Calculated properties

| Crystal | Symmetry | Case | Functional | Remark | Result | experiment |
|---|---|---|---|---|---|---|
| half-Heusler TiCoAs | F-43m | - | LDA | - | computed smallest direct gap 2.083 eV | - |
| SrPbTi2O6 | I4mm | - | MACE-MPA-0 (machine-learned potential) | without LO-TO splitting | highest zone-center phonon frequency 794 cm⁻¹ | - |
| NbLi₃S₄ | P4̄3m, cubic | +2.25% equibiaxial strain in (001) | PBE | doubtful | mean electron effective mass 2.06 electron masses | - |
| ZnSn5O6 | Cm | - | r2SCAN+rVV10 | doubtful: it includes the strain energy of another functional's geometry | formation energy -1.44 eV per atom | - |
| MoW₂O₉ | Cmmm, orthorhombic | - | PET-OMat-S (machine-learned potential) | - | lowest optical phonon at the zone centre (negative if imaginary) -329.1 cm⁻¹ | - |
| Nb₃Ta₂C₅ | R3̄m, rhombohedral | - | PBEsol | - | formation energy -0.66 eV per atom | - |
| Pb3Hf2TiO9 | P4/mmm | at 4 GPa | PBE | - | volume 13.4 Å³ per atom | - |
| MnMgF₄ | Cmmm, orthorhombic | - | RPBE | - | volume 12.9 Å³ per atom | - |
| Zr₃La₄O₁₂ | R3̄, rhombohedral | +0.8% equibiaxial strain in (101̄0) | r²SCAN | - | computed band gap 4.55 eV | - |
| double perovskite TiCa₂SiO₆ | - | - | PET-OMAD-S (machine-learned potential) | - | volume 10.1 Å³ per atom | volume 10.17 Å³/atom (diffraction) |
| Sn₂CdO₃ | C2/m, monoclinic | - | r2SCAN+D3(BJ)-ATM | - | hole mass (harmonic mean over directions) 1.266 m_e | - |
| SnZrSSe₃ | P3m1, trigonal | - | HSE06@PBE | - | computed smallest direct gap 1.753 eV | - |
| K2NiF4-type MnSr₂O₄ | - | shear strain of +3.38% between the [100] and [001] directions | LDA | - | largest spin moment on one atom 2.398 μB; energy relative to the unstrained cell 3.190 meV/atom; shear stress 2.490 GPa | unstrained MnSr2O4 (K2NiF4 type, I4/mmm): ordered moment 2.42 μB (for Mn, along c, neutron diffraction) |
| PtGe | F4̄3m, cubic | at the lattice parameters of SnGe | r²SCAN | without LO-TO splitting | highest zone-center phonon frequency 121 cm⁻¹ | - |
| WTiN₂ | R3̄m, rhombohedral | - | LDA | - | volume 9.5 Å³ per atom | - |
| AgLaSTe | P2₁/c, monoclinic | - | PBEsol+D3(BJ) | - | computed smallest direct gap 0.574 eV | - |
| half-Heusler SnPdZr | - | biaxially strained by +1.5% in the (111) plane, cell otherwise fixed | PBE | without LO-TO splitting | highest zone-center phonon frequency 181 cm⁻¹ | - |
| AlIn₂PAs₂ | P3m1, trigonal | - | PBEsol | - | hole mass (harmonic mean over directions) 0.105 m_e | - |
| GeTiO4 | Cmmm | - | HSE03 | - | computed smallest direct gap 2.530 eV | - |
| Ga₅PAs₄ | I4̄, tetragonal | - | PET-OMat-S (machine-learned potential) | - | volume 23.2 Å³ per atom | - |
| InSc₄Y₂N₇ | Cm, monoclinic | - | mBJ | - | hole mass (harmonic mean over directions) 0.716 m_e | - |
| Zn6WO8 | Fm-3m | at 8 GPa | LDA | - | volume 9.9 Å³ per atom | - |
| AlCa₂AsO₆ | Fm3̄m, cubic | under an applied pressure of 6 GPa | PBE | - | computed band gap 2.52 eV | - |
| Mg₂SbBr | P6̄m2, hexagonal | - | PET-OMat-S (machine-learned potential) | - | formation energy -0.68 eV per atom | - |